Simulation summary

* GaB2N2As (P3m1): DFT-PBEsol cell volume per atom 10.3 Å³/atom
* trigonal Te (P3121), at 4 GPa: DFT (LDA) cell volume per atom 28.8 Å³/atom; vs measured: Te (P3121) at ambient pressure: volume 33.94 Å³/atom (diffraction)
* SnGeSi10 (Cm), (010)-plane biaxial strain: -2.4%: MACE-MPA-0 (machine-learned potential) cell volume per atom 21.1 Å³/atom
* PbSi5Ge6 (P3m1): DFT-PBEsol cell volume per atom 22.8 Å³/atom
* Ba2TiTaO6 (P4/mmm): vdW-DF-cx cell volume per atom 13.2 Å³/atom
* WMo2 (P-3m1): DFT-PBEsol cell volume per atom 15.9 Å³/atom
* tetragonal MoO2, initially in the rutile phase: DFT-PBE cell volume per atom 11.6 Å³/atom; vs measured: volume 11.02 Å³/atom (diffraction)
* YSc4In2N7 (Cm), +2.4% uniaxial strain along [010]: DFT-PBEsol cell volume per atom 12.2 Å³/atom